Simulation summary

| formula | symmetry | system | method | remark | result | measured |
|---|---|---|---|---|---|---|
| CuCrS2 | R3m | +3% biaxial strain in the (0001) plane, other dimensions held | r2SCAN | - | largest local magnetic moment (spin contribution) 3.114 μB; E(ε) − E(0) 18.02 meV atom⁻¹; mean in-plane stress σ∥ (positive = tensile) 5.723 GPa | unstrained CuCrS2 (R3m): ordered moment 2.37 μB (for Cr, by neutron diffraction) |
| Mg3FeCoO6 | R-3c | - | PBE+U | - | largest local magnetic moment (spin contribution) 4.200 μB | - |
| Ge2MoCrTe6 | - | isolated sheet, +2% biaxial strain in its plane | HSE06 | - | largest local magnetic moment (spin contribution) 3.511 μB | - |
| TiTaNbCo9 | Amm2 | - | PBE | - | largest local magnetic moment (spin contribution) 0.867 μB | - |
| Li2CoCl4 | Cmmm | +1.6% uniaxial strain along [100], other dimensions held | PBE | - | largest local magnetic moment (spin contribution) 2.549 μB; E(ε) − E(0) 0.603 meV atom⁻¹; uniaxial tensile stress (negative in compression) 0.594 GPa | Li2CoCl4 (Cmmm): ordered moment 2.19 μB (for Co, in a crystal that orders only below 7 K, at 3.5 K, by neutron diffraction, on a powder) |
| Rb3KCr2F12 | P-4m2 | - | PBE+U | - | largest local magnetic moment (spin contribution) 2.010 μB | - |
| Ca2MnP2 | Cm | - | PBE | - | largest local magnetic moment (spin contribution) 3.960 μB | - |
| Ba2ZrRuO6 | Cmmm | on the lattice of Ba2TiRuO6 | r2SCAN | doubtful | largest local magnetic moment (spin contribution) 1.421 μB | - |
| KCoGaF6 | Imma | - | r2SCAN | - | largest local magnetic moment (spin contribution) 2.760 μB | - |
| LiFeNbO4 | Imma | spins ferromagnetic | PBE | - | largest local magnetic moment (spin contribution) 3.615 μB | - |
| Gd2La2Ni3O10 | I4/mmm | - | PBE+U | - | largest local magnetic moment (spin contribution) 6.850 μB | - |
| AgVF6 | P4_2nm | - | PBE+U | - | largest local magnetic moment (spin contribution) 0.000 μB | - |